DFT results

Calculations on a substitutional In impurity at the Ge site (In<sub>Ge</sub>) in Cu<sub>2</sub>GeS<sub>3</sub> in Imm2, #44 (1 in 5) with HISS yield a density of states N(E) averaged over approximately E<sub>F</sub> ± 0.4 eV of 0.156 states/eV per atom.
With r2SCAN+SOC, we obtain for a neutral Rh-on-Sc antisite (site 1 of 2) in Sc2Rh4ZnGa in P4/mmm (32-atom cell) a density of states N(E) averaged over approximately E<sub>F</sub> ± 0.4 eV of 0.385 states/eV per atom.
Calculations on Y2ScN3 in Immm with r2SCAN+SOC yield a m<sub>h</sub>* (harmonic average over directions) of 0.396 m₀.
Calculations on a neutral missing C atom (Va<sub>C</sub>) (next to 6 Ta) in C<sub>3</sub>HfTa<sub>2</sub>V in R3m, #160 (28-atom cell, from the pure elements) with PBEsol yield an E<sub>f</sub> of 0.4 eV.
With PET-OMat-S (machine-learned potential), we obtain for Al<sub>4</sub>Co<sub>5</sub>Cr in P4/mmm, #123 an elastic stiffness coefficient c<sub>44</sub> of 139.9 GPa, a Poisson's ratio (Voigt–Reuss–Hill average) of 0.258, a longitudinal sound speed in the polycrystalline material of 7.039 km s⁻¹, a transverse wave speed c<sub>T</sub> in a polycrystalline solid of 4.020 km s⁻¹ and a Θ<sub>D</sub> (elastic) of 587.5 K.
With r2SCAN, we obtain for Co<sub>2</sub>GeHfSi in Cmcm, #63 a ΔH<sub>f</sub> of -0.5 eV atom⁻¹.
With r2SCAN, we obtain for a (1 0 0)-oriented surface of PdV in P4/nmm, #129 (9.2 Å film) (remark: doubtful) a spin polarisation in the vicinity of the Fermi level of -9.83 % and a maximum local spin moment of 2.094 μ_B.
Calculations on MoTe<sub>4</sub>W in Cmm2, #35 with LDA (remark: doubtful: it includes the strain energy of another functional's geometry) yield a ΔH<sub>f</sub> of -0.2 eV atom⁻¹.
When AuCu (P4/mmm) is measured, the volume is 14.39 Å³/atom (diffraction). Calculations on AuCu in I4<sub>1</sub>/amd, #141 with PET-OMAD-S (machine-learned potential) yield a volume of 14 A^3/atom.
With r2SCAN, we obtain for a (1 1 0)-oriented surface of AlAu<sub>2</sub>Zr in Fm-3m, #225 (9.3 Å film) a surface energy σ of 1.4 J m-2.
Calculations on B<sub>8</sub>Cr<sub>7</sub>Mo<sub>8</sub>Ni in Cm, #8 with PET-OMat-S (machine-learned potential) yield a volume of 11 A^3/atom.
Calculations on a (1 1 0)-oriented surface of Hf<sub>5</sub>NiRu<sub>4</sub> in P4/mmm, #123 (9.0 Å film) with HISS yield a calculated band gap E<sub>g</sub> of 0.0 eV.
Calculations on a neutral Cd-on-Sn antisite in ilmenite CdSnO3 in R-3 (40-atom cell) with AM05 yield a net spin magnetisation per cell of 1.999 μ_B and a maximum local spin moment of 0.210 μ_B.
Calculations on Al<sub>2</sub>CuPd in Fm-3m, #225 with rMS-RPBEl yield a density of states N(E) averaged over approximately E<sub>F</sub> ± 0.4 eV of 0.199 states/eV per atom.
Calculations on a neutral Mn vacancy (site 1 of 2) in Mn2O3 in Ia-3 (40-atom cell, O-rich) with r2SCAN+rVV10 yield an E<sub>f</sub> of -1.5 eV.
Calculations on a substitutional Sc impurity at the Ti site (Sc<sub>Ti</sub>) in orthorhombic perovskite CaO<sub>3</sub>Ti (1 in 8) with r2SCAN yield a substitutional energy of 2.2 eV.
With r2SCAN+rVV10, we obtain for a (1 1 0)-oriented surface of Cr<sub>3</sub>Ru in P4/mmm, #123 (4.0 Å film) (remark: doubtful: the run may have ended in a false, metastable or unconverged electronic or spin state) a net spin moment of 2.3 μB/atom.
Calculations on Sb<sub>3</sub>ScTeY<sub>3</sub> in Amm2, #38 with PET-OMat-S (machine-learned potential) yield a G<sub>VRH</sub> of 32.94 GPa, a polycrystalline Young's modulus (Hill) of 83.43 GPa, a max. Γ phonon freq. (computed cell) of 187.1 cm⁻¹, an excess enthalpy over a mechanical mixture of Cmmm Sc<sub>4</sub>Sb<sub>3</sub>Te and Cmmm Y<sub>4</sub>Sb<sub>3</sub>Te of 11.51 meV atom⁻¹, a Poisson's ratio (Voigt–Reuss–Hill average) of 0.266 and a longitudinal sound speed in the polycrystalline material of 4.220 km s⁻¹.
Calculations on a neutral missing Al atom (V<sub>Al</sub>) (7-fold site) in Al<sub>7</sub>Sr<sub>3</sub>Zn<sub>2</sub> in C2/m, #12 (36-atom cell) with HSE06 yield a density of states N(E) averaged over approximately E<sub>F</sub> ± 0.4 eV of 0.326 states/eV per atom.
Calculations on a neutral missing Mn atom (V<sub>Mn</sub>) (site 2 of 2) in LiMnO<sub>5</sub>P in P-1, #2 (32-atom cell) with mBEEF (remark: doubtful: a reported test of magnetic order or of stability may not show what is said of it) yield a net spin magnetisation per cell of 1 μ_B.
Calculations on fluorite-type PtSn<sub>2</sub> with HSE06 (remark: doubtful: it includes the strain energy of another functional's geometry) yield a ΔH<sub>f</sub> of -0.5 eV atom⁻¹.
Calculations on a (0 1 0)-oriented surface of NbPdSi in Pnma, #62 (7.5 Å film) with optB88-vdW yield a calculated band gap E<sub>g</sub> of 0.0 eV.
With HSE12s, we obtain for a substitutional Ga impurity at the Si site (Ga<sub>Si</sub>) in AuSiSr in P-6m2, #187 (1 in 8) a density of states N(E) averaged over approximately E<sub>F</sub> ± 0.4 eV of 0.471 states/eV per atom.
In experiments on undoped Bi2Te3 (rhombohedral tetradymite, R-3m), the band gap is 0.13 eV (earlier experiments). Calculations on a substitutional Mn impurity at the Bi site (Mn<sub>Bi</sub>) in rhombohedral Bi<sub>2</sub>Te<sub>3</sub> in R-3m, #166 (1 in 14) with LDA yield a calculated largest energy gap near the Fermi level of 0.233 eV and a calculated energy separation between the highest filled and lowest empty states of 0.000 eV.